According to rigid-ion Morse (force field), orthorhombic Zr₂Sn₃O₁₀ (zirconium tin oxide) [Cmmm] (remark: without LO-TO splitting) has a highest-frequency Γ mode without LO–TO splitting of 894 1/cm. According to rigid-ion Morse (force field), orthorhombic GeO₈SiSn₂ [Cmm2] (remark: without LO-TO splitting) has a highest-frequency Γ mode without LO–TO splitting of 943 1/cm. At the rigid-ion Morse (force field) level, tetragonal SrAl₂SnO₆ (strontium aluminum tin oxide) [I4̄2m] (remark: without LO-TO splitting) shows a highest-frequency Γ mode without LO–TO splitting of 872 1/cm. According to PET-OMat-S (machine-learned potential), lonsdaleite Si (uniaxially strained by +1% along [11̄00], zero transverse strain) (remark: without LO-TO splitting) has a highest-frequency Γ mode without LO–TO splitting of 502 1/cm. As measured, unstrained Si (4-layer polytype, P63/mmc) has a highest zone-centre phonon of 516 cm⁻¹ (powder, Raman at room temperature).